First-principles data

When Rb2Te (Pnma) is calculated with r2SCAN meta-GGA, the electron effective mass is 0.28 electron masses. We ran r2SCAN meta-GGA on YAl2 (Fd-3m) and found that its mean absorption of a small sphere in water from 700 to 1350 nm is 4.0 μm² per μm³ and its mean absorption of a small sphere in water from 400 to 700 nm is 12.7 μm² per μm³. When CaInSbTe3 (C2/m) is calculated with rev-vdW-DF2, the magnetic moment is 0.0 μB per atom. When orthorhombic CuTe is calculated with r2SCAN+rVV10, the formation energy is -0.1 eV per atom. Experiment gives it a formation enthalpy of -23.5 kJ/mol, or -0.122 eV per atom (give or take 0.016, at 298 K, from the electromotive force of cells). We ran r2SCAN meta-GGA on ZrH3 (Fm-3m) and found that its volume is 7 Å³ per atom. We ran r2SCAN+rVV10 on K2MgSnI6 (P312) (remark: without LO-TO splitting) and found that its highest zone-center phonon is 194 cm⁻¹. We ran r2SCAN meta-GGA on SrPd2Ge2 (I4/mmm) and found that its width of the hyperbolic range of photon energy is 0.00 eV, its chroma C* is 18, its lightness L* is 75, its redness a* is 5, its yellowness b* is 17 and its least plasma energy over polarisations is 5.36 eV. When anhydrite (CaSO4) (gap: G0W0) is calculated with the Bethe-Salpeter equation (on r2SCAN's bands), the binding energy of the lowest singlet exciton by the Bethe-Salpeter equation is 1.515 eV, the height of the first bright exciton above the lowest singlet is 6 meV, the separation of the lowest singlet from the first that isn't dark is 6 meV, the total oscillator strength of the first bright exciton is 1.75 per nm³ and the best-polarised oscillator strength of the first bright exciton is 5.3 per nm³.